DFT results

With revPBE, we obtain for InAlO<sub>3</sub> (space group #155) a computed E<sub>g</sub> (direct) of 3.154 eV. With GW (G₀W₀@PBE), we obtain for In<sub>2</sub>GaAlO<sub>6</sub> (space group #146) a computed E<sub>g</sub> (direct) of 3.738 eV. Calculations on Cd2SeTe (space group P3m1) (-3% uniaxial strain along [1-100], other dimensions held) with HSE yield a computed E<sub>g</sub> (direct) of 0.740 eV. Calculations on HfZr3O8 (space group P2) with GGA-PBE yield a computed E<sub>g</sub> (direct) of 4.286 eV. Calculations on Si<sub>11</sub>GeN<sub>16</sub> (space group #1) (+2% strain along [001], no Poisson relaxation) with PBE+D3(BJ) yield a computed E<sub>g</sub> (direct) of 4.341 eV. With GW (G₀W₀@PBE), we obtain for TiO2 (space group Fd-3m) (-0.8% uniaxial strain along [001]) a computed E<sub>g</sub> (direct) of 5.366 eV. In experiments on unstrained TiO2 (anatase, I41/amd), the smallest direct gap is 3.98 eV (experiment quoted from earlier work). Calculations on Sb<sub>2</sub>TeSe (space group #156) with HSEsol (remark: doubtful: the step to a band edge, which was taken from another method's bands, may not hold here) yield a computed E<sub>g</sub> (direct) of 0.345 eV. With HSE06@PBE, we obtain for HgCdSnSe<sub>2</sub>S<sub>2</sub> (space group #5) (using the HgZnSnSe<sub>2</sub>S<sub>2</sub> cell parameters) a computed E<sub>g</sub> (direct) of 1.462 eV. With B3LYP, we obtain for K2PbSnBr6 (space group P4/mmm) a computed E<sub>g</sub> (direct) of 1.893 eV. Calculations on MgZn<sub>5</sub>O<sub>6</sub> (space group #156) (uniaxial strain ∥ [1-100]: -1%) with DFT-LDA yield a computed E<sub>g</sub> (direct) of 0.897 eV. With HSE03, we obtain for 2H-GaAgO2 (space group P63/mmc) a computed E<sub>g</sub> (direct) of 2.947 eV. In the lab, GaAgO2 (Pna21) shows a band gap of 2.2 eV (powder). Calculations on GeSi<sub>7</sub> (space group #38) ((100) biaxial strain, ε = -1%) with GGA-PBEsol yield a computed E<sub>g</sub> (direct) of 0.349 eV. Calculations on YAlO3 (space group R-3c) (+1.5% uniaxial strain along [0001], other dimensions held) with r²SCAN yield a computed E<sub>g</sub> (direct) of 5.798 eV. With GGA-PBE, we obtain for LiI (space group P63mc) (+1.2% biaxial strain in the (0001) plane) a computed E<sub>g</sub> (direct) of 4.298 eV. Measurements on LiI (P63mc) find an optical gap of 6.12 eV (film, exciton spectrum). With HSE06@PBE, we obtain for MgZn<sub>2</sub>Te<sub>3</sub> (space group #156) ((11-20) in-plane biaxial strain of +1.6%, no out-of-plane cell relaxation) a computed E<sub>g</sub> (direct) of 1.929 eV. With GGA-PBEsol, we obtain for high quartz (SiO<sub>2</sub>) (+1.2% [0001]/[11-20] shear strain) a computed E<sub>g</sub> (direct) of 5.714 eV. Experiment gives unstrained SiO2 (P42/mnm) an optical gap of 8.75 eV (single crystal, 290 K, optical absorption threshold). Calculations on GeSi<sub>3</sub>O<sub>8</sub> (space group #5) with RPBE yield a computed E<sub>g</sub> (direct) of 5.223 eV. With GW (G₀W₀@PBE), we obtain for TlI (space group #194) a computed E<sub>g</sub> (direct) of 4.051 eV. Experimentally, TlI (Cmcm) has a band gap of 2.87 eV (single crystal, 2 K, polarised reflectance). With HSE03, we obtain for Ga<sub>5</sub>PAs<sub>4</sub> (space group #160) ((0001) biaxial strain, ε = +1.5%) a computed E<sub>g</sub> (direct) of 1.134 eV. Experiment gives GaP0.2As0.8 (alloy, F-43m) a band gap of 1.67 eV (polycrystal, 1e+17 carriers per cm³, 300 K, direct, electroreflectance). With GW (G₀W₀@PBE), we obtain for calcite-type InBO<sub>3</sub> a computed E<sub>g</sub> (direct) of 5.295 eV. Calculations on MgZnO<sub>2</sub> (space group #166) (uniaxial strain ∥ [11-20]: +1.5%) with mBJ yield a computed E<sub>g</sub> (direct) of 4.060 eV. As measured, MgZnO2 (alloy, P63mc) has a band gap of 4.5 eV (film). Calculations on ScTaO<sub>4</sub> (space group #65) ((001) biaxial strain, ε = +1.6%) with GGA-PBE yield a computed E<sub>g</sub> (direct) of 2.604 eV. With PBE+D2, we obtain for Y2ScInN4 (space group I-4m2) a computed E<sub>g</sub> (direct) of 0.834 eV. With GW (G₀W₀@LDA), we obtain for rock-salt ZnO (space group Fm-3m) (-2% biaxial strain in the (111) plane) a computed E<sub>g</sub> (direct) of 3.471 eV. Experimentally, unstrained ZnO (P63mc) has a band gap of 3.37 eV (300 K). With GGA-PBEsol, we obtain for In<sub>2</sub>GaAl<sub>3</sub>N<sub>6</sub> (space group #8) (+4.5% [100]/[010] shear strain) a computed E<sub>g</sub> (direct) of 1.585 eV. With DFT-LDA, we obtain for SnGeSi8 (space group R3m) (+0.75% biaxial strain in the (0001) plane) (remark: doubtful: the gap is so narrow that the bands may be crossed or inverted) a computed E<sub>g</sub> (direct) of 0.217 eV. With GGA-PBE, we obtain for Y2O3 (space group P6/mmm) (started as P-62m) a computed E<sub>g</sub> (direct) of 2.213 eV. In experiments on Y2O3 (Ia-3), the band gap is 5.6 eV (approximate value). Calculations on CdSnGe2O4 (space group P4mm) with HSE06@PBE (remark: doubtful: the step to a band edge, which was taken from another method's bands, may not hold here) yield a computed E<sub>g</sub> (direct) of 0.287 eV. Calculations on Ba2HfTiO6 (space group Fm-3m) with HSE yield a computed E<sub>g</sub> (direct) of 3.887 eV. With revTPSS, we obtain for InP (space group P63mc) (on the lattice of InAs) a computed E<sub>g</sub> (direct) of 0.306 eV. Measurements on InP (P63mc) find a band gap of 1.42 eV (nanostructure, 300 K, photoluminescence). Calculations on B20 RuSi ((001) in-plane biaxial strain of +3.6%, no out-of-plane cell relaxation) with r²SCAN yield a computed E<sub>g</sub> (direct) of 0.337 eV. In the lab, unstrained RuSi (P213) shows a band gap of 0.31 eV (activated resistivity). With B3LYP, we obtain for SnGe5N8 (space group Pm) a computed E<sub>g</sub> (direct) of 3.428 eV.